face-centered cubic nickel, non-spin-polarized / r²SCAN / calculated band gap Eg: 0.00 eV [measured: Ni (Fm-3m): band gap 0 eV (a metal, no gap)]
NiTi2Te4 (C2/m) / HSE / calculated band gap Eg: 0.00 eV
Y2O2(SeO3) (Pnma) / HSE / calculated band gap Eg: 5.44 eV
Ba2SiSe4 (P21/m) / HSE / calculated band gap Eg: 3.26 eV
Pt3B2 (R-3c) / r²SCAN / calculated band gap Eg: 0.00 eV
Au3I2Cl (Cmme) / HSE / calculated band gap Eg: 2.17 eV
magnesium scandium selenide spinel / HSE / calculated band gap Eg: 2.03 eV [measured: optical gap 2.3 eV (a weak edge, below a stronger one near 2.8 eV, at 295 K, from a Tauc plot of absorption, on a powder)]
RbAcTe2 (R-3m) / HSE / calculated band gap Eg: 2.55 eV
IrF3 (R-3c) / HSE / calculated band gap Eg: 3.31 eV
Tl7Sm6SnSe14 (R-3) / r2SCAN+rVV10 (remark: 4f levels left out) / calculated band gap Eg: 0.08 eV
LaIrSi (I41md) / r²SCAN / calculated band gap Eg: 0.00 eV [measured: LaIrSi (P213): band gap 0 eV (a metal, no gap)]
PbSi2O6 (P42/mnm) / r2SCAN+rVV10 / calculated band gap Eg: 2.02 eV